Computed values

Q: What does DFT-LDA give for SrSi2 (P4332)?
A: The theoretical VBM–CBM gap is 0.0 eV.
When SrSi2 (P4332) is measured, the band gap is 0.04 eV (infrared optical conductivity).

Task: estimate the HSE06 hybrid DFT result for CdMg₄S₂Se₃ (I4̄m2, tetragonal).
Answer: average volume per atom 25 Å^3/atom

Task: estimate the GGA-PBEsol result for Ti₂Ni₃Si₄ (P3̄m1, trigonal).
Answer: average volume per atom 14 Å^3/atom

Task: estimate the rVV10 result for C₁₈H₁₉Br₂FeN₆O₃S₂ (Cc, monoclinic).
Answer: first-shell ⟨d⟩ at the Br site 1.921 Å